Simulation summary

Compound; Space group; System; Functional; Remark; Magnetic moment [μB per atom]; measured
S6 Ti1 V1 Zr1; Cm; -; HSE06+D3(BJ); -; 0.11; -
Mo1 S3 Te1 Zr1; P3m1; -; r2SCAN+SOC; -; 0.00; -
PdNi2Ga; P4/mmm; -1.6% biaxial strain in the (110) plane; HSE06 hybrid DFT; doubtful: it relaxed to a cell whose proportions differ from the given one's by over 8%; 0.32; -
C1 In1 La1 Ti2; P4/mmm; -; HSE06 hybrid DFT; -; 0.45; -
Ti2MoCr; Fm-3m; -; MVS; not the ground state; 0.83; -
F6 N1 O2 Pt1; Cmmm; P = 3 GPa; TM; -; 0.10; -
MnCoNi10; C2/m; -; r2SCAN meta-GGA; -; 1.06; -
Co3 Mo1; P63/mmc; at the lattice parameters of MoRh3; HSE12s; -; 1.89; -
ordered MnS0.25Te0.75; R3m; -; AM05; not the ground state; 2.48; -
Pd5 Rh1 V2; I4/mmm; -; vdW-DF2; -; 0.22; -
Ti2Mn2Al3Ga; I4mm; -; r2SCAN meta-GGA; -; 0.79; -
Ag2TiCrS4; P2/m; on the lattice of Na2TiCrS4; HSE06 hybrid DFT; -; 0.50; -
As2 Ba1 Cr1 Ni1; I-4m2; P = 4 GPa; vdW-DF-cx; -; 0.39; -
Cl6 Rb1 Re1; R-3; +1% equibiaxial strain in (10-10); DFT (PBEsol); -; 0.25; -
V5Fe2Ru; Cmmm; -; r2SCAN meta-GGA; doubtful; 0.21; -
AcCuSeO6; P312; -; r2SCANh; -; 0.22; -
Fe2 La1 O6 Sr1; Fm-3m; -; HSE06 hybrid DFT; -; 0.90; -
L10 CoPt; -; +2.4% uniaxial strain parallel to [110]; BLYP; -; 1.14; unstrained CoPt (P4/mmm): net moment = 1.2 μB/atom
F6 Li1 Ru1; P312; +3% equibiaxial strain in (11-20); LMBJ; -; 0.38; -
Co2 P2 Y1; I4/mmm; (100) plane strained biaxially by -2.4%, remaining dimensions unchanged; r2SCAN meta-GGA; -; 0.31; -
L21 Co2FeAl; -; -1% equibiaxial strain in (001); HSE06 hybrid DFT; -; 1.25; unstrained Co2FeAl (Fm-3m): saturation moment per atom = 1.175 μB (polycrystal, 10 K, M-H loop)
L10 NiFe; -; under +3.6% shear between [001] and [100]; HSE06 hybrid DFT; -; 2.06; unstrained Fe0.5Ni0.5 (alloy, Fm-3m): saturation moment per atom = 1.69 μB (experimental value quoted from Swartzendruber et al.)
Co10 Nb1 Ti1; C2/m; -; r2SCAN meta-GGA; doubtful; 1.13; -
Ru2 V1 Zr1; P4/mmm; -; r2SCAN meta-GGA; -; 0.25; -